| Crystal | Space group | System | Functional | Calculated minimum direct energy gap [eV] | observed |
|---|---|---|---|---|---|
| CsCNSe(010) slab | Pnma | t_film = 9.5 Å | EV93 | 3.454 | - |
| Sc₂Te₃ (scandium telluride) | C2/m | (010) surface, t_film = 6.1 Å | r2SCAN+SOC | 0.814 | - |
| Sn2GeSi | Ama2 | (100) surface, 8.5 Å film, hydrogen-capped | DFT-PBEsol | 1.021 | - |
| ZnCu₂Sr₂O₂Se₂(100) slab | I4/mmm | t_film = 8.1 Å | DFT-HSE06 | 1.413 | bulk ZnCu2Sr2O2Se2 (I4/mmm): band gap = 2.2 eV |
| PbGe₂Br₆ | C2/m | - | HISS | 3.369 | - |
| Cs₂TlVSe₄ (cesium thallium vanadium selenide) | I4̄2m | (100) surface, t_film = 12.7 Å | HISS | 2.539 | - |
| CaO (calcium oxide) | P6₃/mmc | (101̄0) surface, t_film = 10.3 Å | HISS | 4.360 | bulk CaO (phase not stated): smallest direct gap = 6.88 eV (2 K, at X) |
| KHS | Cmcm | - | DFT-HSE06 | 4.280 | - |